Calculated properties

formula & symmetry & case & measured & functional & remark & result \\
\hline
AlHg$_2$CuSe$_4$ & I$\bar{4}$ & - & - & MACE-MPA-0 (machine-learned potential) & - & ΔE$_f$ -0.4 eV per atom \\
Sn$_3$InAg & C2/m & - & - & r2SCAN+SOC & - & density of states within about 0.2 eV of the Fermi energy 0.442 states/eV per atom \\
Cu$_4$La$_2$MgSi$_3$ & C222 & substitutional aluminum impurity at the silicon site (5-fold site), 1/9 substitution & - & N12 & - & substitution energy E$_{sub}$ 1.0 eV \\
Ba$_2$SiS$_4$ & P2$_1$/m & neutral barium vacancy (8-fold site), 28-atom supercell & - & r2SCAN+rVV10 & - & M$_{tot}$ per cell 2 μ_B; maximum spin magnetic moment on a single atom 0.188 μ_B \\
NiCuTi$_6$ & P4/mmm & - & - & r2SCAN+rVV10 & - & theoretical electronic band gap 0.0 eV \\
RbMgAgTe2 & I-4m2 & - & - & GGA-PBEsol & without LO-TO splitting & maximum zone-center phonon frequency (no LO-TO splitting) 254 cm-1 \\
double perovskite MoMgBa$_2$O$_6$ & - & - & band gap = 2.7 eV (powder, diffuse reflectance) & WC & - & theoretical electronic band gap 2.1 eV \\
InGa3AlP5 & Imm2 & (100) surface, 3.9 Å film & - & GGA-PBEsol & - & surface energy γ 0.7 J m⁻² \\
cubic perovskite CdCsCl$_3$ & - & - & CdCsCl3 (P63/mmc): optical gap = 4.75 eV (optical absorption) & DD-RSH-CAM & - & theoretical largest E$_g$ near the Fermi energy 4.961 eV; theoretical gap between the highest occupied and lowest unoccupied levels 4.961 eV \\
ThCr2Si2-type Fe$_2$NpGe$_2$ & - & (100) face, thickness t = 4.0 Å & - & TASK & doubtful & work function 4.3 eV \\
InNi$_2$Np$_2$ & P4/mbm & (100) face, thickness t = 10.5 Å & - & LDA+SOC & not the ground state & magnetization M 0.8 μB per atom \\
Sc8Ir2CuAu3In2 & Pm & - & - & vdW-DF2 & - & density of states within about 0.4 eV of the Fermi energy 0.710 states/eV per atom \\
AuFeSc$_2$ & P4/mmm & - & - & r²SCAN & - & a-axis lattice constant 3.218 Å; unit-cell edge length c 6.589 Å \\
ordered HfGe$_{1.5}$Si$_{0.5}$N$_4$ & Cm & - & - & r²SCAN & - & a-axis lattice constant 10.28 Å; length of lattice vector b 5.955 Å; unit-cell edge length c 6.034 Å \\
BiAuPd$_4$Mg$_2$ & R$\bar{3}$m & (11$\bar{2}$0) face, thickness t = 4.5 Å & - & HSE & doubtful: it includes the strain energy of another functional's geometry & surface energy γ 0.9 J m⁻² \\
BiAlTe3 & P21/m & (010) surface, 12.4 Å film & - & HSE & - & electron affinity (EA) 4.0 eV \\
Zn$_6$Cu$_5$Pt & Immm & (001) face, thickness t = 11.5 Å & - & SG4 & - & density of states within about 0.2 eV of the Fermi energy 0.353 states/eV per atom \\
SnPd$_8$As$_2$ & P$\bar{1}$ & - & - & PET-MAD-S 1.6 (machine-learned potential) & without LO-TO splitting & maximum zone-center phonon frequency (no LO-TO splitting) 234 cm-1 \\
D022 Pd$_3$Ta & I4/mmm & substitutional molybdenum impurity at the palladium site (site 1 of 2), 1/27 substitution & - & r²SCAN & - & a-axis lattice constant 3.895 Å; unit-cell edge length c 8.033 Å; average nearest-neighbor distance at the 12-coordinate dopant site 2.777 Å; relative change in volume per atom 0.349 % \\
Co$_2$Mn$_3$Te$_6$ & R$\bar{3}$ & - & - & PET-OMat-S (machine-learned potential) & - & ΔE$_f$ -0.1 eV per atom \\
Ta5Si3 & Fmmm & - & - & LDA & - & density of states within about 0.4 eV of the Fermi energy 0.377 states/eV per atom \\
ZnHgCdTe$_3$ & P3m1 & - & - & HSE06@PBE & - & theoretical electronic band gap 0.9 eV \\
Ga$_2$Y$_4$N & I4/mmm & (001) face, thickness t = 22.3 Å & - & HSE & - & theoretical electronic band gap 0.0 eV \\
SmRh & Pm-3m & - & volume = 20.82 Å³/atom (diffraction) & PET-OMat-S (machine-learned potential) & - & cell volume per atom 21 Å^3/atom \\
TaW2MoAs6 & Cm & - & - & r²SCAN & - & density of states within about 0.4 eV of the Fermi energy 0.388 states/eV per atom \\
Sn$_3$Zr$_2$S$_{10}$ & P$\bar{3}$m1 & substitutional indium impurity at the tin site (site 2 of 2), 1/9 substitution & - & optB88-vdW & doubtful: the moment doesn't fit the electron count, so bands are partly filled on this k-mesh & M$_{tot}$ per cell 0.865 μ_B; maximum spin magnetic moment on a single atom 0.088 μ_B \\
Hf$_2$Ge & I4/mcm & substitutional antimony impurity at the germanium site, 1/8 substitution & - & r²SCAN & - & substitution energy E$_{sub}$ 0.8 eV \\
UAsTe & P4/nmm & - & UAsTe (UGeTe type, I4/mmm): ordered moment = 1.6 μB (for U) & SCAN+rVV10 & - & maximum spin magnetic moment on a single atom 2.426 μ_B \\
Ag$_4$TeO$_4$S & P2$_1$3 & substitutional cadmium impurity at the silver site (3-fold site), 1/16 substitution & - & r2SCAN+rVV10 & - & substitution energy E$_{sub}$ -0.4 eV \\
Cd2SnGeAs4 & I-42m & (100) surface, 5.9 Å film & - & GGA-PBEsol & - & theoretical E$_g$^dir 0.468 eV \\
CsBr & P63/mmc & (10-10) surface, 12.9 Å film & - & r²SCAN & - & electron affinity (EA) 0.5 eV \\
BiNiTe & P3m1 & (11$\bar{2}$0) face, thickness t = 4.0 Å & - & GGA-PBEsol & doubtful & density of states within about 0.2 eV of the Fermi energy 0.667 states/eV per atom \\